| Compound | Space group | System | measured | Method | Remark | Result |
|---|---|---|---|---|---|---|
| Ba5P4 | Cmce | La substituting for Ba (14-fold site), 1 in 20 | - | DD-r2SCANH | doubtful | calculated widest gap near the Fermi level 0.748 eV |
| Y2MnSnO6 | R3 | neutral H interstitial, supercell size: 40 atoms | - | DD-r2SCANH | - | calculated widest gap near the Fermi level 1.903 eV; calculated gap between filled and empty levels 1.903 eV; net spin moment of the cell 19 μB; largest spin moment on one atom 4.580 μB |
| trilead tetraoxide (Pb3O4) | P4_2/mbc | Ca substitutional on Pb (3-fold site), substitution level 1/12 | undoped Pb3O4 (red lead, P42/mbc): band gap = 2.14 eV | PBE0-1/3 | doubtful: differences from other cells or methods may come from unequal k-meshes, smearings or other settings | calculated widest gap near the Fermi level 3.255 eV; calculated gap between filled and empty levels 3.255 eV |
| LiNbO2 | P63/mmc | Pb substituting for Nb, 1 in 8 | - | r2SCAN+rVV10 | doubtful: the moment doesn't fit the electron count, so bands are partly filled on this k-mesh | calculated widest gap near the Fermi level 0.373 eV; calculated gap between filled and empty levels 0.000 eV |
| magnesium hafnate (MgHfO3) | R-3 | neutral Mg-site vacancy, supercell size: 70 atoms | - | HSE06 | - | calculated widest gap near the Fermi level 5.501 eV; calculated gap between filled and empty levels 0.354 eV; net spin moment of the cell 2 μB; largest spin moment on one atom 0.483 μB |
| KCu3Se2 | C2/m | neutral Se vacancy (6-fold site), 36-atom cell | - | r²SCAN | - | calculated widest gap near the Fermi level 0.870 eV; calculated gap between filled and empty levels 0.870 eV |
| strontium scandate (SrSc2O4) | Cmcm | Lu substitutional on Sc, substitution level 1/12 | - | r2SCAN+rVV10 | - | calculated widest gap near the Fermi level 3.229 eV; calculated gap between filled and empty levels 3.229 eV |
| Ge2Si | C222_1 | P substitutional on Ge (site 2 of 3), substitution level 1/32 | - | PBEsol | - | calculated widest gap near the Fermi level 0.544 eV; calculated gap between filled and empty levels 0.000 eV |
| AgGeAsO5 | C2/c | neutral Ag-site vacancy, supercell size: 32 atoms | - | TM | - | calculated widest gap near the Fermi level 1.082 eV; calculated gap between filled and empty levels 0.000 eV |
| ordered inverse spinel dizinc titanate | - | - | Zn2TiO4 (cubic inverse spinel, Fd-3m): optical gap = 3.44 eV (direct Tauc plot, phase assigned within multiphase powder, diffuse reflectance Tauc plot) | AM05 | - | calculated widest gap near the Fermi level 2.340 eV; calculated gap between filled and empty levels 2.340 eV |
| tetradymite-type Sb2SeTe2 | R-3m | Ca substituting for Sb, 1 in 14 | undoped Sb2SeTe2 (R-3m): band gap = 0.34 eV (296 K, optical transmission) | r2SCAN+D3(BJ) | - | calculated widest gap near the Fermi level 0.461 eV; calculated gap between filled and empty levels 0.000 eV |
| CuInSTe | Cc | P substitutional on Te, substitution level 1/8 | - | HSE06 | - | calculated widest gap near the Fermi level 1.003 eV; calculated gap between filled and empty levels 0.000 eV |
| Sr2SnI6 | R-3m | In substitutional on Sn, substitution level 1/4 | - | HSE06+D3(BJ) | - | calculated widest gap near the Fermi level 0.803 eV; calculated gap between filled and empty levels 0.377 eV; largest spin moment on one atom 0.372 μB |
| Rb2AcLaS4 | P2/m | - | - | DD-RSH-CAM | - | calculated widest gap near the Fermi level 4.374 eV; calculated gap between filled and empty levels 4.374 eV |
| Cd15BiSe16 | I-43m | - | - | PBEsol | - | calculated widest gap near the Fermi level 0.869 eV; calculated gap between filled and empty levels 0.000 eV |
| LiNbO3-type zinc metagermanate | - | - | - | r2SCAN0 | - | calculated widest gap near the Fermi level 4.884 eV; calculated gap between filled and empty levels 4.884 eV |
| CaAl2B2O7 | R32 | In substitutional on Al, substitution level 1/8 | - | HISS | - | calculated widest gap near the Fermi level 6.937 eV; calculated gap between filled and empty levels 6.937 eV |
| Zn2SnSiAs4 | I-4 | Ga substituting for Si, 1 in 4 | - | BLYP+D3(BJ) | - | calculated widest gap near the Fermi level 0.409 eV; calculated gap between filled and empty levels 0.000 eV |
| AgTl2CrCl6 | C2/m | In substitutional on Tl, substitution level 1/8 | - | r²SCAN | - | calculated widest gap near the Fermi level 1.473 eV; calculated gap between filled and empty levels 1.473 eV |
| Rb2NaCuF6 | Fm-3m | Ag substituting for Cu, 1 in 4 | - | r²SCAN | - | calculated widest gap near the Fermi level 5.141 eV; calculated gap between filled and empty levels 1.302 eV |
| 15R-SiC | R3m | Re substituting for Si (site 4 of 5), 1 in 35 | undoped SiC (15R, R3m): band gap = 3.0 eV (indirect) | RS-DDH | - | calculated widest gap near the Fermi level 1.017 eV; calculated gap between filled and empty levels 0.000 eV; net spin moment of the cell 1 μB; largest spin moment on one atom 0.864 μB |
| MgZnO2 | P-42_1m | neutral Mg-site vacancy (site 2 of 2), supercell size: 32 atoms | Mg0.5Zn0.5O (alloy): band gap = 4.5 eV (film) | HSE06 | doubtful | calculated widest gap near the Fermi level 1.668 eV |
| Rb2PtBr2I4 | I4/mmm | neutral interstitial Rb, supercell size: 36 atoms | - | HSE06 | - | calculated widest gap near the Fermi level 1.101 eV; calculated gap between filled and empty levels 0.000 eV |
| HgZn3Te4 | Pmm2 | neutral interstitial Te, supercell size: 32 atoms | - | r²SCAN | - | calculated widest gap near the Fermi level 0.882 eV; calculated gap between filled and empty levels 0.882 eV |